r²SCAN gives As3 Ca3 Cu6 P1 Sb2 [No. 157] a density of 5.505 g/cm³, a mean distance to the nearest neighbour of 2.496 Å, a lattice constant a of 7.218 Å, a lattice constant c of 6.692 Å, a mean distance from Sb to its 4 nearest neighbours of 2.578 Å and a mean distance from P to its 4 nearest neighbours of 2.283 Å.
HSE gives a neutral Ni vacancy (site 2 of 2) in Ni3GeSe4 [I-42m] (32-atom cell) a density of states within about 0.4 eV of the Fermi level of 0.587 states/eV per atom.
mTASK predicts that a neutral Se interstitial in Ba3MgY3Se8 [R-3m] (30-atom cell) has a density of states within about 0.4 eV of the Fermi level of 0.235 states/eV per atom.
DFT-LDA predicts that C1 N1 Nb1 Ti1 [No. 109] has a density of states within about 0.4 eV of the Fermi level of 0.353 states/eV per atom.
GGA-PBEsol gives the Sb_Se defect in Cd3 Se1 Te2 [No. 9] (1 in 6) a calculated widest gap near the Fermi level of 0.338 eV and a calculated gap between filled and empty levels of 0.000 eV.
r²SCAN+SOC predicts that Bi substituting for Ir (site 1 of 2) in Ir2Si [Pnma] (1 in 16) (remark: doubtful: it includes the strain energy of another functional's geometry) has a substitution energy of 4.08 eV.
r²SCAN gives the Sn_As defect in As2 La2 O2 Pd1 Zn1 [No. 115] (1 in 8) a substitution energy of 0.59 eV.
HSE predicts that Al2 Nb1 Rh1 Ru2 [No. 99] has a density of states within about 0.2 eV of the Fermi level of 0.339 states/eV per atom.
GGA-PBEsol predicts that Ni2 Ru6 Sc1 Y3 [No. 160] has a formation energy of -0.34 eV per atom.
GGA-PBEsol predicts that the neutral V_Ti defect (site 1 of 3) in C3 Ga2 Ti5 [No. 166] (40-atom cell, from the pure elements) has a formation energy of 7.99 eV.
GGA-PBEsol predicts that N2 S2 Sr5 [No. 12] has a transverse speed of sound in a polycrystal of 2.546 km/s and an elastic Debye temperature of 291.6 K.
optB88-vdW gives the Ag_In defect in Ca2 In1 Zn3 [No. 8] (1 in 4) a density of states within about 0.4 eV of the Fermi level of 0.513 states/eV per atom.
Measurements on undoped Cu2ZnGeS4 (I-4) find a band gap of 2.11 eV (10 K, optical transmission). vdW-DF2 gives the Ni_Ge defect in kesterite-type Cu₂ZnGeS₄ (1 in 5) a calculated widest gap near the Fermi level of 0.287 eV and a calculated gap between filled and empty levels of 0.000 eV.
HISS gives a (101̄0)-oriented Ca2 Sn1 Te3 surface [No. 164] (11.6 Å film) an electron affinity of 2.73 eV.
GGA-PBEsol gives a (112̄0)-oriented Ni4 Pt3 surface [No. 166] (6.6 Å film) a calculated band gap of 0.00 eV.
When Ir1 P2 (P21/c) is measured, a = 5.74, b = 5.79, c = 5.85 Å (powder, on the paper's own axes) and the density is 9.25 g/cm³ (arsenopyrite, 298 K). r²SCAN gives Ir1 P2 [No. 14] a lattice constant a of 5.770 Å, a lattice constant b of 5.806 Å, a lattice constant c of 5.870 Å, a density of 9.216 g/cm³, a mean distance to the nearest neighbour of 2.258 Å and a β of the conventional cell of 111.3 °.
HSE predicts that the Pb_In defect (site 2 of 4) in Al1 Ga1 In4 Sb6 [No. 25] (1 in 8) has a substitution energy of 0.29 eV.
rVV10 predicts that a nanosheet of Mo1 S2 Se2 Ta1 [No. 26] (4 layers) (remark: doubtful) has a work function of 5.84 eV.
GGA-PBEsol gives Fe substituting for Al (site 3 of 8) in Ti2TaMoAl8 [Pmm2] (1 in 16) a density of states within about 0.4 eV of the Fermi level of 0.542 states/eV per atom, a spin polarisation near the Fermi level of -0.02 %, a net spin moment of the cell of 1.167 μB and a largest spin moment on one atom of 1.376 μB.
optPBE-vdW predicts that CoAsP [P21/c] has an onset of strong absorption (10 per μm) of 0.992 eV, a reflectance at 589 nm of 51.64 %, a refractive index at 589 nm of 5.472, an extinction coefficient at 589 nm of 1.837, a refractive index at 193 nm of 1.442 and an extinction coefficient at 193 nm of 2.645.
GGA-PBEsol gives Nb substituting for Ta in Ti3TaIn2 [P4/mmm] (1 in 4) a density of states within about 0.4 eV of the Fermi level of 0.886 states/eV per atom.
SevenNet-l3i5 (machine-learned potential) gives Ba7 O1 Sb4 [No. 12] (remark: without LO-TO splitting) a highest zone-center phonon of 306 cm⁻¹.
r²SCAN predicts that the Ge_Si defect (6-fold site) in Ni12 Si7 Zr2 [No. 147] (1 in 14) has a density of states within about 0.4 eV of the Fermi level of 0.506 states/eV per atom.
GGA-PBEsol predicts that the Si_N defect (site 3 of 4) in N3 Nb1 Sr2 [No. 15] (1 in 12) has a calculated gap between filled and empty levels of 0.271 eV.
HSE gives a neutral P interstitial in Ga8P3As2Sb3 [P3m1] (48-atom cell) a calculated gap between filled and empty levels of 0.000 eV.
DFT-LDA gives Bi substituting for Ti in TiMoSi3C5 [P3m1] (1 in 4) a density of states within about 0.4 eV of the Fermi level of 0.307 states/eV per atom.
optB88-vdW gives a (110)-oriented Co1 V1 surface [No. 221] (10.1 Å film) a work function of 4.42 eV.
r²SCAN gives N3 Y2 Zr1 [No. 164] a lattice constant a of 3.367 Å, a lattice constant c of 8.319 Å, a density of 6.325 g/cm³, a mean distance to the nearest neighbour of 2.358 Å and a shortest distance between two atoms of 2.315 Å.
r²SCAN+D3(BJ) gives the neutral Oᵢ defect in N5 Ta4 V1 [No. 187] (40-atom cell) a density of states within about 0.4 eV of the Fermi level of 0.101 states/eV per atom.
PET-OMat-S+D3(BJ) (machine-learned potential) predicts that the Fe_Ga defect in chalcopyrite CuGaSe₂ (1 in 8) has a substitution energy of 1.05 eV.
HSE predicts that the Rh_Sr defect in O4 Sn1 Sr2 [No. 138] (1 in 8) (remark: doubtful: the result may have an error that comes from the set-up or the analysis) has a mean distance from the doped site to its 7 nearest neighbours of 2.684 Å.
GGA-PBEsol gives a (112̄0)-oriented C2 Y3 surface [No. 166] (5.4 Å film) a surface energy of 1.60 J/m².